Computed values

crystal & symmetry & system & theory & remark & calculated Eg [eV] & experiment \\
\hline
TlLiCl2 & Cmcm & biaxial ε∥ = -1.5%, (010) plane & HSE06 hybrid DFT & - & 4.1 & - \\
Pt2YSi2 & I4/mmm & - & HSE06 hybrid DFT & - & 0.0 & Pt2YSi2 (P4/nmm): band gap = 0 eV (a metal, no gap) \\
Pt7Hf & Fm-3m & - & r2SCAN meta-GGA & - & 0.0 & - \\
ordered Mg1.5Cd0.5Cu & P4/mmm & - & r2SCAN meta-GGA & - & 0.0 & - \\
Mg2H2O3 & P-3m1 & -1% uniaxial strain along [11-20] & DD-r2SCANH & - & 8.1 & - \\
Te3Se5O18 & R3 & - & r2SCAN+D3(BJ) & doubtful: two programs disagree under rVV10 & 1.9 & - \\
Sn2Cu2PdAg3 & Amm2 & - & HISS & - & 0.0 & - \\
TiS & P63/mmc & -2.4% biaxial strain in the (10-10) plane & HSE06 hybrid DFT & - & 0.0 & - \\
AlIn2BN4 & Amm2 & - & HSE06 hybrid DFT & - & 1.7 & - \\
SrCaCdAsSb & Cmc21 & -1% uniaxial strain along [100] & optB88-vdW & - & 0.5 & - \\
AlGa2AsSb2 & Imm2 & - & HSE06 hybrid DFT & - & 1.3 & - \\
stannite SnZnCu2S4 & - & - & HSE06 hybrid DFT & - & 1.2 & - \\